{"compound": "TiSiO4", "space_group": "P2/c, monoclinic", "system": "N dopant on an O site (next to 2 Si and 1 Ti), doped with 4.17% nitrogen", "method": "vdW-DF-cx", "calculated largest eigenvalue gap in the neighborhood of the Fermi level [eV]": 1.437, "calculated highest occupied to lowest unoccupied eigenvalue gap [eV]": 1.083}
{"compound": "ordered InSb0.75As0.25", "space_group": "P-43m, cubic", "method": "MACE-MPA-0 (machine-learned potential)", "mean atomic volume [Å^3/atom]": 34.5}
{"compound": "GeHfSn2O8", "space_group": "P-4m2, tetragonal", "method": "MACE-MPA-0 (machine-learned potential)", "remark": "doubtful: the cell and its end members may not have kept one structure", "ΔH_mix relative to GeHf3O8 (P-4m2) and GeSn3O8 (P-4m2) [meV/atom]": -12.24}
{"compound": "MgSiO3", "space_group": "C2/m, monoclinic", "system": "(100) surface plane, 18.8 Å thick", "method": "SevenNet-0 (machine-learned potential)", "γ_surf [J/m^2]": 0.14}
{"compound": "MoSiC2", "space_group": "P-4m2", "method": "DFT (r2SCAN)", "density of electronic states g(E) within roughly 0.4 eV on either side of the Fermi level [states/eV per atom]": 0.638}
{"compound": "B4PN3", "space_group": "Cm, monoclinic", "method": "MACE-MPA-0 (machine-learned potential)", "E_f [eV per atom]": -0.53}
{"compound": "ordered Hg0.4Zn0.6S", "space_group": "Cm, monoclinic", "system": "neutral S vacancy (site 4 of 5), 30-atom supercell, referenced to the pure elements", "method": "DFT (r2SCAN)", "E_f [eV]": 2.26}
{"compound": "ScP", "space_group": "P63/mmc, hexagonal", "method": "PET-MAD-S 1.6 (machine-learned potential)", "mean atomic volume [Å^3/atom]": 19.2, "experimental value": "ScP (Fm-3m): volume = 18.74 Å³/atom (diffraction)"}